DFT results

According to HSE06, Ge4F4I3Br (Cm, monoclinic) has a calculated smallest direct gap of 3.420 eV.
At the HSE06 level, Ra2AuInO4 (P4/mmm, tetragonal) (biaxially strained by +0.75% in the (110) plane) shows a calculated smallest direct gap of 2.844 eV, an energy relative to the unstrained cell of 1.153 meV/atom and a mean in-plane stress, positive in tension of 1.292 GPa.
At the evGW@r2SCAN level, ordered Mg0.5Zn0.5O (I41/amd, tetragonal) (biaxially strained by -1.5% in the (001) plane) shows a calculated smallest direct gap of 6.006 eV. Experimentally, Mg0.5Zn0.5O (alloy, P63mc) has a band gap of 4.5 eV (film).
According to MS1, KCuCl2 (I-42d, tetragonal) (under biaxial strain of +1.5% in the (001) plane, other dimensions fixed) has a calculated smallest direct gap of 1.624 eV.